First-principles data

Q: What does RPBE give for NiPb2 (space group #58)?
A: The density of states within about 0.2 eV of the Fermi level is 0.582 states/eV per atom.

Q: What does DFT (LDA) give for Hg6PAs (space group P-6m2)?
A: The density of states within about 0.2 eV of the Fermi level is 0.447 states/eV per atom.

Q: What does DFT-PBEsol give for V3Ge (space group #223) (constrained to the V3Sn lattice)?
A: The density of states within about 0.2 eV of the Fermi level is 1.552 states/eV per atom.

Q: What does DFT-PBEsol give for Sc6CoTe2 (space group #189) (-1.5% uniaxial deformation along [0001], cell otherwise fixed)?
A: The density of states within about 0.2 eV of the Fermi level is 1.227 states/eV per atom, the energy relative to the unstrained cell is 1.970 meV/atom and the uniaxial stress, positive in tension is -1.980 GPa.

Q: What does DFT-r2SCAN give for LiNb2O5 (space group Cmmm)?
A: The density of states within about 0.2 eV of the Fermi level is 0.201 states/eV per atom.

Task: estimate the DFT-r2SCAN result for NbMoSe3Te (space group #156).
Answer: density of states within about 0.2 eV of the Fermi level 0.600 states/eV per atom

In the lab, unstrained La2Co3 (Cmce) shows an ordered moment of 0.35 μB (powder, for Co, neutron diffraction).
Task: estimate the r²SCAN+rVV10 result for La2Co3 (space group #64) (uniaxial strain ε = +1.6% along [001]).
Answer: density of states within about 0.2 eV of the Fermi level 0.878 states/eV per atom, spin polarisation near the Fermi level -29.03 % and largest spin moment on one atom 1.289 μB

Task: estimate the LAK result for LiVO2 (space group #123) (remark: not the ground state).
Answer: density of states within about 0.2 eV of the Fermi level 0.262 states/eV per atom, mean Fermi velocity 3.747 10⁵ m/s, spin polarisation near the Fermi level 99.66 % and largest spin moment on one atom 1.909 μB

Q: What does DFT-PBE give for a nanosheet of Ti2SSe3 (uniaxial strain of +1.5% in the sheet plane, transverse to the shortest primitive vector) (remark: doubtful)?
A: The density of states within about 0.2 eV of the Fermi level is 0.227 states/eV per atom.

Task: estimate the PBE+D3(BJ) result for VNbS4 (space group #187).
Answer: density of states within about 0.2 eV of the Fermi level 0.626 states/eV per atom, spin polarisation near the Fermi level -19.51 % and largest spin moment on one atom 0.812 μB

Task: estimate the DFT-r2SCAN result for FePt2Ni (space group #123) (under biaxial strain of +2% in the (110) plane).
Answer: density of states within about 0.2 eV of the Fermi level 0.571 states/eV per atom, spin polarisation near the Fermi level -48.58 % and largest spin moment on one atom 3.479 μB

Q: What does DFT-r2SCAN give for Fe2Ni5 (space group #166)?
A: The density of states within about 0.2 eV of the Fermi level is 0.962 states/eV per atom, the spin polarisation near the Fermi level is -71.50 % and the largest spin moment on one atom is 2.791 μB.